Computed values

- Gd2C (digadolinium carbide) in R-3m, No. 166, uniaxial strain ∥ [0001]: -2%: r2SCAN magnetic moment 5.19 μB per atom; vs experiment: unstrained Gd2C (anti-CdCl2-type layered rhombohedral, R-3m): saturation moment per atom = 5.2 μB (single crystal, 2 K, vibrating sample magnetometry)
- Mn2HfSr3O9 in P-3m1, No. 164: rSCAN magnetic moment 0.00 μB per atom
- Ir2Ca5SrO12 in P1, No. 1: HLE16 magnetic moment 0.30 μB per atom
- UAs2 (uranium diarsenide) in Pnma, No. 62: AM05 magnetic moment 0.64 μB per atom
- Pt3Co in C2/m, No. 12, udud magnetic order: SOGGA11 magnetic moment 0.00 μB per atom; vs experiment: Co0.25Pt0.75 (Pm-3m): saturation moment per atom = 0.7 μB
- Pt8IrCoNb2 in P-4m2, No. 115: r2SCAN (remark: doubtful: two programs disagree under PBEsol) magnetic moment 0.18 μB per atom
- Pd7VGe2 in I4/mmm, No. 139: r2SCAN magnetic moment 0.18 μB per atom
- NpCl4 (neptunium(IV) chloride) in I4_1/amd, No. 141: r2SCAN magnetic moment 0.60 μB per atom
- Hg3MnSe4 in P-43m, No. 215, +1% biaxial strain parallel to (111): AM05+SOC magnetic moment 0.62 μB per atom
- Mn2HfWO8 in Cmmm: HSE12s magnetic moment 0.67 μB per atom
- GdNiBi2 in P4/nmm: r2SCAN magnetic moment 1.77 μB per atom
- ScMn3S4 in R-3m: PBEsol magnetic moment 0.00 μB per atom
- InAg2Gd in Pm-3m, No. 221: HISS magnetic moment 1.92 μB per atom
- Cu3Ni4Co in P2/m, No. 10, +1% biaxial strain parallel to (001): HSE06 magnetic moment 0.70 μB per atom
- epsilon-tricobalt nitride, spins antiparallel between neighbouring (0001) planes: WC magnetic moment 0.00 μB per atom
- ZnNiPt2 in Pmmm, No. 47, spins antiparallel between neighbouring (010) planes: PBEsol magnetic moment 0.00 μB per atom
- HfVPb3S10 in P3m1, on the lattice of HfVSn3S10: r2SCAN+D3(BJ) magnetic moment 0.07 μB per atom
- RbSbV2O6 in I-42m, No. 121: LAK magnetic moment 0.20 μB per atom
- Ni8Hf in I4/mmm, No. 139: r2SCAN magnetic moment 0.38 μB per atom
- Ni3Co3Fe in P6_3/m, No. 176, -2.4% biaxial strain parallel to (0001): PBEsol magnetic moment 1.32 μB per atom
- V5MnB8 in C2, No. 5, -0.5% biaxial strain parallel to (100): PBEsol magnetic moment 0.06 μB per atom
- CuPt4Ni3 in P4/mmm, No. 123, uniaxial strain ∥ [001]: +2%: HSE06 magnetic moment 0.58 μB per atom
- BiVCl6 in R-3, -1% uniaxial strain along [0001]: LDA magnetic moment 0.25 μB per atom
- CuNiCo in P3m1, No. 156, at a pressure of 4 GPa: rMS-RPBEl magnetic moment 0.80 μB per atom
- Al3Ni8CoTi4 in P4/mmm, No. 123, at a pressure of 8 GPa: PBEsol magnetic moment 0.14 μB per atom
- Fe4SnC2Se in P-6m2: rMS-RPBEl magnetic moment 0.58 μB per atom
- Cr2TaNbC4 in R3m, R3m order with 20% unlike pairs: PBEsol magnetic moment 0.32 μB per atom
- TiMn2ZnO6 in R3, No. 146, +1.5% equibiaxial strain in (0001), other strain components zero: HSE06 magnetic moment 0.20 μB per atom
- SnFe3 in P6_3/mmc, No. 194, lattice fixed to that of Fe3Ga: MS-PBEl magnetic moment 1.59 μB per atom; vs experiment: SnFe3 (P63/mmc): net moment = 1.7 μB/atom (at 2 K, by SQUID magnetometry, on a single crystal)
- InCr in Fd-3m, No. 227: PBEsol magnetic moment 0.00 μB per atom
- Ni2VZrGe4 in P4mm, No. 99, lattice fixed to that of ZrTiNi2Ge4: BEEF-vdW magnetic moment 0.15 μB per atom
- UAu2B2C in I4/mmm: LDA magnetic moment 0.00 μB per atom